Computed values

r²SCAN+rVV10 gives Pmmm KAuO2(010) on C2/m Ga2O3(100) a W_sep of 0.355 J/m^2, a minimum atom–atom distance between film and substrate of 3.06 Å and an interface dipole barrier of -1.04 eV. r²SCAN+rVV10 with HSE06 band edges gives P21/c Pb2O3(10-2) on P3221 SiO2(10-10) a barrier height for holes going from the film to the substrate of 1.41 eV and a barrier height for electrons going from the substrate to the film of -4.47 eV. r²SCAN with HSE06 band edges gives SrSi on Si(110) a Schottky barrier to the conduction band of 0.449 eV and a Schottky barrier to the valence band of 0.670 eV. r²SCAN+rVV10 gives HfS2/MoS2 bilayer an interlayer binding energy per unit area of 15.7 meV Å⁻², an interlayer distance of 3.37 Å and an interfacial dipole step ΔV of 0.00933 eV. r²SCAN+rVV10 with HSE06 band edges gives R-3m KDyS2(10-14) on P63/mmc MoSe2(0001) (remark: 4f levels left out) a barrier height for holes going from the film to the substrate of -0.206 eV and a barrier height for electrons going from the substrate to the film of 1.55 eV. r²SCAN+rVV10 gives BiOCl/MoSSe bilayer an interlayer binding energy per unit area of 13.9 meV Å⁻², an interlayer distance of 3.43 Å and an interfacial dipole step ΔV of -0.101 eV. r²SCAN+rVV10 with HSE06 band edges predicts that cubic Lu2O3 (100) grown on monoclinic BiVO4 (010) has a barrier height for holes going from the film to the substrate of -0.0543 eV and a barrier height for electrons going from the substrate to the film of 2.52 eV. a dielectric-dependent hybrid with spin–orbit coupling gives the junction between AgNbO3 and PbHfxGe1−xO3 (x = 0.75), (001) orientation, at the in-plane lattice constant of PbHf0.75Ge0.25O3 (remark: this method failed a lab check: barrier for electrons) a barrier height for electrons going from the first layer to the second layer of 0.948 eV. DFT (r2SCAN) gives HfTa3Si2 in Fmm2 a ΔHf of -0.64 eV atom⁻¹. r²SCAN+rVV10 predicts that a fcc Al (111)/cubic YB12 (100) stack, lattice match 3 has a W_sep of 2.49 J/m^2, a minimum atom–atom distance between film and substrate of 2.14 Å and a work function of the film minus that of the substrate of -1.08 eV. r²SCAN+rVV10 predicts that a monoclinic Ir4Si5 (001)/rhombohedral LaSb5O12 (10-11) stack (remark: this method failed a lab check: work of separation) has a W_sep of 2.67 J/m^2. r²SCAN+rVV10 predicts that a hexagonal Pt2Si3 (0001)/cubic Ge (111) stack (remark: this method failed a lab check: work of separation) has a W_sep of 2.39 J/m^2. r²SCAN+rVV10 gives Im-3m Li(110) on Pm-3m AuZn(111), fit 4 a W_sep of 2.32 J/m^2, a minimum atom–atom distance between film and substrate of 2.48 Å and a work function of the film minus that of the substrate of -1.35 eV. r²SCAN+rVV10 with HSE06 band edges gives rhombohedral Fe2O3 (01-12) contacted by bcc Nb (100) (remark: this method failed a lab check: a barrier's change between two metals on one substrate) a Schottky barrier to the conduction band of 1.03 eV and a Schottky barrier to the valence band of 2.41 eV. r²SCAN+rVV10 predicts that a cubic Ca (100)/cubic TaN (100) stack, lattice match 2 has a W_sep of 1.42 J/m^2, a minimum atom–atom distance between film and substrate of 2.39 Å and a work function of the film minus that of the substrate of -0.276 eV. In the lab, ScIr3B (Pm-3m) shows a volume of 12.79 Å³/atom (diffraction). DFT (r2SCAN) gives ScIr3B (scandium iridium boride) in Pm-3m an average volume per atom of 14.0 Å³ per atom. DFT (r2SCAN) predicts that B2 HfCo has a site magnetic moment (max.) of 1.44 μ_B, a magnetisation μ0M of 0.354 T, a magnitude of the spin polarization at the Fermi level of 63 % and an energy gain of the FM state over the most stable alternative spin configuration of 34 meV per magnetic atom. r²SCAN+rVV10 gives a trigonal Ag2F (10-10)/tetragonal Tb2O2Te (103) stack a minimum atom–atom distance between film and substrate of 2.21 Å and an interface dipole barrier of 0.580 eV. DFT (r2SCAN) gives La6Al3S14 in P3 a net magnetic moment μ of 0.00 μ_B/atom. r²SCAN+rVV10 predicts that P6222 NbSi2(10-10) on Amm2 KNbO3(010) has a minimum atom–atom distance between film and substrate of 1.71 Å and an interface dipole barrier of -0.541 eV. r²SCAN+rVV10 gives Pnna BiNbO4(100) on Pnma SrCaGe(101) a W_sep of 2.34 J/m^2, a minimum atom–atom distance between film and substrate of 2.21 Å and an interface dipole barrier of 1.83 eV. r²SCAN+rVV10 gives a cubic VN (100)/B2 HoMg (100) stack a W_sep of 2.61 J/m^2, a minimum atom–atom distance between film and substrate of 2.22 Å and a work function of the film minus that of the substrate of 0.526 eV. r²SCAN+rVV10 with HSE06 band edges gives cubic ZnS (110) grown on monoclinic Y2MoO6 (100) a barrier height for holes going from the film to the substrate of 1.01 eV and a barrier height for electrons going from the substrate to the film of 1.08 eV. r²SCAN+rVV10 gives a hexagonal WC (10-10)/monoclinic MgMoO4 (110) stack a minimum atom–atom distance between film and substrate of 2.67 Å and an interface dipole barrier of 0.0788 eV. r²SCAN+rVV10 predicts that a cubic LuNiSb (110)/tetragonal ZnF2 (110) stack has a W_sep of 1.23 J/m^2, a minimum atom–atom distance between film and substrate of 2.13 Å and an interface dipole barrier of -1.33 eV. r²SCAN+rVV10 gives an α-B6O (01-12)/monoclinic HfS3 (001) stack a W_sep of 1.41 J/m^2, a minimum atom–atom distance between film and substrate of 1.94 Å and an interface dipole barrier of -0.178 eV. r²SCAN+rVV10 predicts that an A15 Nb3Te (111)/tetragonal PbTiO3 (100) stack has a minimum atom–atom distance between film and substrate of 2.06 Å and an interface dipole barrier of 0.0129 eV. r²SCAN+rVV10 predicts that a tetragonal Sn (110)/tetragonal Ni3P (110) stack has a W_sep of 2.06 J/m^2, a minimum atom–atom distance between film and substrate of 2.50 Å and a work function of the film minus that of the substrate of -0.327 eV. r²SCAN+rVV10 predicts that an orthorhombic Ag2BaSnS4 (010)/rhombohedral InSe (0001) stack has a W_sep of 0.219 J/m^2, a minimum atom–atom distance between film and substrate of 3.47 Å and an interface dipole barrier of 0.199 eV. r²SCAN+rVV10 predicts that a tetragonal TaO2 (101)/rhombohedral ZnSnF6 (01-12) stack, lattice match 2 has a minimum atom–atom distance between film and substrate of 1.86 Å and an interface dipole barrier of -3.28 eV. r²SCAN+rVV10 gives a trigonal ZrS2 (0001)/monoclinic BiVO4 (110) stack a W_sep of 0.264 J/m^2, a minimum atom–atom distance between film and substrate of 2.99 Å and an interface dipole barrier of 0.0392 eV. r²SCAN+rVV10 gives a hexagonal Zn (0001)/antifluorite Na2Te (111) stack (remark: this method failed a lab check: work of separation) a W_sep of 0.478 J/m^2.